Benchmark for Ba3CoNb2O9 (P-3m1)

Lattice constant c: calculated: r2SCAN 7.081 Å; PBEsol 7.023 Å | lab: 7.081 Å (0.244 K, neutron powder diffraction); 7.085 Å (powder, 295 K, X-ray diffraction)
Lattice constant a: calculated: r2SCAN 5.765 Å; PBEsol 5.718 Å | lab: 5.771 Å (0.244 K, neutron powder diffraction); 5.774 Å (powder, 295 K, X-ray diffraction)
Static dielectric constant: calculated: r²SCAN+U and HSE06 38.4 | lab: 32 (perovskite, ceramic, at microwave frequencies); 31 (microwave measurement)
Highest zone-center phonon (calculated without LO-TO splitting): calculated: PET-OMat-S (machine-learned potential) 738.7 cm⁻¹; r²SCAN+U 785 cm⁻¹ | lab: 780 cm⁻¹ (polycrystal, Raman)
Net moment: calculated: HSE06 0.2 μB/atom; GAM 0.2 μB/atom; LDA 0.2 μB/atom; r2SCAN 0 μB/atom; PBEsol 0.2 μB/atom; r²SCAN+U 0 μB/atom; AM05 0.2 μB/atom; v2-sregTM 0.2 μB/atom | lab: 0.14 μB (saturation moment per atom, powder, in a saturating field, 0.64 K, high-field VSM); 0.1 μB (saturation moment per atom, powder, in a saturating field, 0.5 K, SQUID magnetometry)